Simulation summary

* C5H5NBrCl [P-1]: r2SCAN+D4 average volume per atom 12.8 A^3/atom; vs measured: volume = 13.22 Å³/atom (295 K, diffraction)
* BaBi2O2F4 [I4/mmm]: HSEsol formation energy from the elements -2.53 eV/atom
* V2MoO6F4 [P2_1]: r2SCAN+rVV10 magnetic moment per atom 0.00 μ_B/atom
* Fe2Co3 [R-3m]: DFT-r2SCAN average volume per atom 11.3 A^3/atom
* CaZn2As2 [P-3m1]: DFT-HSE06 calculated VBM–CBM gap 1.23 eV
* EuNiSi3 [I4mm]: DFT-r2SCAN formation energy from the elements -0.58 eV/atom
* Au3AsSe3 [R3c]: r2SCAN+D4 ρ_calc 9.05 g/cm^3, decomposition energy (negative if stable) 40 meV per atom
* Gd2Mn2I [P63/mmc]: r2SCAN+rVV10 average volume per atom 25.1 A^3/atom
* Cs2NaVO4 [P2_1/m]: DFT-r2SCAN ρ_calc 4.33 g/cm^3, cohesive energy 4.69 eV/atom
* Lu2Ni3Zn14 [R-3m]: DFT-r2SCAN magnetic moment per atom 0.00 μ_B/atom
* NaAuCO3 [P63/mcm]: DFT-r2SCAN formation energy from the elements -1.26 eV/atom
* Na3AuP2 [C2/c], non-spin-polarized: DFT-PBE ρ_calc 3.84 g/cm^3, cohesive energy 2.56 eV/atom